Computed values

Sc2Pd2Sn (P4/mbm), (100) surface, 15.0 Å film
functional: HSE06 hybrid DFT
calculated band-gap energy: 0.00 eV

DyCu2Si2 (dysprosium copper silicide) (I4/mmm, tetragonal)
functional: SOGGA
remark: doubtful: it includes the strain energy of another functional's geometry
enthalpy of formation: -0.68 eV atom⁻¹

manganese monoboride(100) slab (Cmcm), 7.3-Å-thick slab
functional: r2SCAN meta-GGA
average distance from each atom to its closest neighbor: 1.956 angstrom
extent of the slab's atomic coordinates along the surface normal: 6.055 angstrom
shortest interatomic distance d$_{min}$: 1.696 angstrom

BaCa$_2$Mg$_2$In$_2$(11$\bar{2}$0) slab (R$\bar{3}$m), 5.1-Å-thick slab
functional: AM05
vacuum work function: 2.19 eV

Rb$_2$NbCl$_6$(111) slab (Fm$\bar{3}$m), 17.2-Å-thick slab
functional: WC
electronic density of states near the Fermi level (within about 0.2 eV): 1.192 states/eV per atom

orthorhombic bismuth manganite(100) slab, 11.2-Å-thick slab
functional: HSE06 hybrid DFT
calculated band-gap energy: 1.54 eV
experiment: bulk BiMnO3 (monoclinic distorted perovskite, C2/c): band gap = 0.9 eV (powder, soft X-ray emission and absorption)

ordered Mg$_{0.4}$Zn$_{0.6}$Se$_{0.8}$Te$_{0.2}$(11$\bar{2}$0) slab (R3m), 8.2-Å-thick slab
functional: SevenNet-l3i5 (machine-learned potential)
surface formation energy: 0.30 J/m2

RuPt$_2$CuAl$_2$ (P$\bar{4}$m2), neutral point defect Cu$_{\mathrm{i}}$, 24-atom simulation cell
functional: DFT-LDA
electronic density of states near the Fermi level (within about 0.4 eV): 0.659 states/eV per atom

Zr$_2$MoO$_6$ (C2/m)
functional: vdW-DF-C09
calculated band-gap energy: 0.00 eV

V$_3$Ga$_2$N (P4$_1$32), point defect F$_{\mathrm{N}}$, on 1 of 4 sublattice sites
functional: PBEsol+DMFT
maximum long-time d-shell magnetic moment in the paramagnetic phase: 0.302 μ_B
max. instantaneous d moment: 1.880 μ_B

B$_5$N$_4$As (Imm2)
functional: SevenNet-0 (machine-learned potential)
bulk modulus B$_0$: 271 GPa

Ir$_5$Pd (P4/mmm)
functional: PBEsol+DMFT
maximum long-time d-shell magnetic moment in the paramagnetic phase: 0.043 μ_B
max. instantaneous d moment: 0.795 μ_B
quasiparticle mass enhancement: 1.014

K2TlVSe4 (I-42m), (100) surface, 7.8 Å film
functional: DFT (PBEsol)
ionisation energy: 5.55 eV

Cd3HgSe4 (Pmc21), neutral Hg-on-Cd antisite (site 1 of 2), 32-atom cell
functional: r2SCAN+D4
calculated maximum bandgap in the neighbourhood of the Fermi energy: 0.554 eV
calculated HOMO-LUMO energy gap ΔE$_{HL}$: 0.554 eV

Ti3Sb (Pm-3m), (111) surface, 7.1 Å film
functional: rMS-RPBEl
electronic density of states near the Fermi level (within about 0.2 eV): 1.316 states/eV per atom

CuInHf$_2$O$_6$ (R3), neutral point defect V$_{\mathrm{Hf}}$ (site 1 of 2), 40-atom simulation cell
functional: HSE06+D3(BJ)
remark: doubtful
calculated maximum bandgap in the neighbourhood of the Fermi energy: 1.826 eV

V$_4$C$_3$ (Cmmm), neutral point defect Vac$_{\mathrm{V}}$ (4-fold site), 28-atom simulation cell
functional: r2SCAN meta-GGA
average outward relaxation of the first-neighbor shell around the defect: 0.037 angstrom
maximum change in position of a host atom: 0.083 angstrom

Yb3Si5 (P31m), Ga substituting for Si (3-fold site), 1 in 15
functional: r2SCAN meta-GGA
lattice parameter a: 6.716 angstrom
c: 4.113 angstrom
⟨d⟩ from the doped site to its 3 NNs: 2.415 angstrom
relative change in mean atomic volume: 1.746 %

Au$_3$AgIn$_5$(100) slab (I$\bar{4}$m2), 9.2-Å-thick slab
functional: HSE06 hybrid DFT
remark: doubtful: it includes the strain energy of another functional's geometry
surface formation energy: 0.65 J/m2

uranyl fluoride (R$\bar{3}$m), two-dimensional structure, 4L
functional: r2SCAN+D3(BJ)
cleavage energy E$_{cl}$: 0.21 J/m2

Hg2Zn5Se2Te5 (P1), Ga substituting for Hg (next to 4 Te), 1 in 4
functional: HSE06 hybrid DFT
remark: doubtful: it includes the strain energy of another functional's geometry
ΔE$_{sub}$: 0.61 eV

NpPd2Ge2 (I4/mmm), (100) surface, 8.2 Å film
functional: DFT-LDA
magnetic moment per atom: 0.85 μB/atom

YSiTe$_3$ (P$\bar{3}$1m)
functional: HSE06+D3
lattice parameter a: 7.233 angstrom
c: 7.432 angstrom
crystal density: 4.929 g/cm^3
average distance from each atom to its closest neighbor: 2.587 angstrom
mean interlayer spacing ⟨d⟩: 7.432 angstrom

Lu5SbTeO12 (P1)
functional: MACE-MPA-0+D3(BJ) (machine-learned potential)
enthalpy of formation: -3.13 eV atom⁻¹

BaGa$_4$ (I4/mmm)
functional: mBEEF
remark: doubtful
electronic density of states near the Fermi level (within about 0.4 eV): 0.257 states/eV per atom

ordered BaLaSb$_{0.25}$As$_{0.75}$ (Amm2)
functional: DFT (PBEsol)
remark: doubtful: it relaxed to a cell whose proportions differ from the given one's by over 8%
mean atomic volume: 33.0 Å³ per atom

Sc$_2$Pd$_3$Au$_4$(001) slab (C2/m), 8.0-Å-thick slab
functional: DFT (PBEsol)
electronic density of states near the Fermi level (within about 0.2 eV): 0.431 states/eV per atom

hexagonal tungsten trioxide (P6/mmm), point defect Si$_{\mathrm{O}}$ (site 1 of 2), Si doping level: 11.1%
functional: DFT (PBEsol)
lattice parameter a: 7.461 angstrom
c: 3.767 angstrom
relative change in mean atomic volume: 0.829 %

Bi2IBr5 (P1)
functional: r2SCAN+D3(BJ)
average electron effective mass: 0.70 m₀

Cd$_3$Hg$_3$S$_5$Se (P1), neutral point defect V$_{\mathrm{Cd}}$ (site 2 of 3), 36-atom simulation cell
functional: HSE06 hybrid DFT
calculated maximum bandgap in the neighbourhood of the Fermi energy: 1.106 eV
calculated HOMO-LUMO energy gap ΔE$_{HL}$: 0.000 eV

Ti$_5$Sn$_2$ (C2/m), point defect Sc$_{\mathrm{Ti}}$ (site 1 of 3), on 1 of 20 sublattice sites
functional: HSE06 hybrid DFT
electronic density of states near the Fermi level (within about 0.4 eV): 0.625 states/eV per atom

cubic Laves phase NbCr$_2$, point defect Sr$_{\mathrm{Nb}}$, on 1 of 8 sublattice sites
functional: r2SCAN meta-GGA
electronic density of states near the Fermi level (within about 0.4 eV): 0.921 states/eV per atom